DFT results

[r²SCAN] diantimony trisulfide [C2/m]: computed lowest direct band-gap energy E_dir = 1.133 eV; vs experimental value: Sb2S3 (Pnma): smallest direct gap 1.72 eV (single crystal, optical absorption)
[r²SCAN] monoclinic KO3Cl, (010) facet, 8.4 Å film: computed lowest direct band-gap energy E_dir = 5.733 eV; vs experimental value: bulk KO3Cl (P21/m): band gap 8.0 eV (reflection and photoemission yield spectra)
[HSE06@PBE] ordered MgS0.75Te0.25 [P3m1]: computed lowest direct band-gap energy E_dir = 2.174 eV
[HSE06] ordered AlP0.5As0.5 [P-4m2], (100) facet, 6.0 Å film: computed lowest direct band-gap energy E_dir = 1.152 eV
[HSE06@PBE] PtP2SnSe6 [C2], 2D sheet, 2 layers: computed lowest direct band-gap energy E_dir = 1.393 eV
[WC] ordered Ga0.75Al0.25N [Cm], (010) facet, 6.4 Å film: computed lowest direct band-gap energy E_dir = 2.010 eV; vs experimental value: Ga0.75Al0.25N (alloy, P63mc): band gap 3.95 eV (film, 106 nm, 300 K, spectroscopic ellipsometry)
[HSE06@PBE] 3R-tungsten(IV) sulfide [R3m], 2D sheet, 2 layers: computed lowest direct band-gap energy E_dir = 2.317 eV; vs experimental value: bulk WS2 (3R, R3m): smallest direct gap 2.06 eV (77 K, A exciton transition energy, exciton binding not added)
[HSE06] Pb3Sn2SeTe4 [I4mm]: computed lowest direct band-gap energy E_dir = 0.270 eV
[PBE+D3(BJ)] ordered InSe0.5S0.5 [P3m1]: computed lowest direct band-gap energy E_dir = 0.517 eV
[PBE0@PBE] ordered InP0.8As0.2 [Imm2]: computed lowest direct band-gap energy E_dir = 1.402 eV
[PBEsol] CaMg2Sb2 [P-3m1]: computed lowest direct band-gap energy E_dir = 1.361 eV
[LDA] scandium(III) nitride, (001) thin film, about 11 Å thick, with In for the outermost Sc (remark: doubtful: the gap is so narrow that the bands may be crossed or inverted): computed lowest direct band-gap energy E_dir = 0.238 eV
[PBE] sodium bismuth disulfide [R-3m], (11-20) facet, 4.1 Å film: computed lowest direct band-gap energy E_dir = 2.519 eV; vs experimental value: NaBiS2 (alloy, Fm-3m): band gap 1.4 eV (nanostructure, optical absorption)
[r²SCAN] Cd2HgSeTe2 [Imm2], (010) facet, 4.6 Å film: computed lowest direct band-gap energy E_dir = 1.789 eV
[HSE06@PBE] GeSiN2O [P21], (100) facet, 19.2 Å film: computed lowest direct band-gap energy E_dir = 4.566 eV
[HSE06@PBE] ordered Mg0.25Zn0.75S [Pmn21], (100) facet, 9.6 Å film: computed lowest direct band-gap energy E_dir = 3.943 eV; vs experimental value: Mg0.25Zn0.75S (alloy, P63mc): band gap 3.95 eV (film, 300 K, optical transmission)